First-principles data

r2SCAN+rVV10 predicts that Bi2TeSe2 in Immm has a pressure coefficient of the band gap dE_g/dP of -193 meV/GPa, a calculated ∂Eg/∂(ln V) of 4.24 eV, a calculated hydrostatic deformation potential of the lowest direct gap (dE/d ln V) of 4.24 eV and a hydrostatic bulk modulus of 22.0 GPa. DFT-r2SCAN gives CaCu5-type LaCo5 a logarithmic derivative of the magnetic moment with respect to volume of 0.66 and a hydrostatic bulk modulus of 122 GPa. When it is measured, the bulk modulus is 104 GPa (hexagonal CaCu5-type, powder, 300 K, angle-dispersive synchrotron x-ray diffraction in diamond anvil cell). DFT-r2SCAN predicts that La2Ru3Ge in R-3m has a La 5d orbital occupancy per atom of 2.2, a band center ε_5d − EF of occupied La states of -2.43 eV, a La 4f orbital occupancy per atom of 0.3, a band center ε_4f − EF of occupied La states of -1.49 eV, a Ru 4d orbital occupancy per atom of 7.4 and a band center ε_4d − EF of occupied Ru states of -1.87 eV. DFT-r2SCAN gives Ba5AuN in C2/c a Vzz(N) of -0.28 ×10²¹ V/m², a quadrupole asymmetry parameter for nitrogen of 0.96, an absolute value of the nuclear quadrupole coupling constant of nitrogen of 0.136 MHz and a maximum nitrogen nuclear quadrupole resonance (NQR) frequency of 0.135 MHz. DFT-r2SCAN predicts that Nd2Fe17N3 in R-3m has a density of states at the Fermi level of 0.36 per eV per atom. DFT-r2SCAN gives YPd6Zn5 in Cmmm a Vzz(Y) of -2.09 ×10²¹ V/m² and a quadrupole asymmetry parameter for yttrium of 0.64. DFT-r2SCAN gives Ti2Co3In in P4/mmm, #123 a magnetic moment of 0.2 Bohr magnetons per atom. DFT-HSE06 gives CaFe3O5 in Cmcm, #63 a calculated smallest direct gap of 1.93 eV. r2SCAN+rVV10 gives CsNaSnI6 in P312, #149 a Bader volume averaged over Cs sites of 41.0 Å^3, a Bader volume averaged over Na sites of 9.8 Å^3, a Bader volume averaged over Sn sites of 18.0 Å^3 and a Bader volume averaged over I sites of 53.8 Å^3. DFT-r2SCAN predicts that Y2NiZn5 in Cmcm, #63 has an imaginary part of the dielectric constant due to interband transitions at 3 eV of 8.2 and an imaginary part of the dielectric constant due to interband transitions at 5 eV of 6.6. DFT-HSE06 predicts that PaPuO6 in I4/m has a calculated bandgap of 2.6 eV. r2SCAN+rVV10 predicts that PdZr2Se6 in C2/m, #12 has an average imaginary part of the interband relative permittivity (800–2500 nm) of 8.8.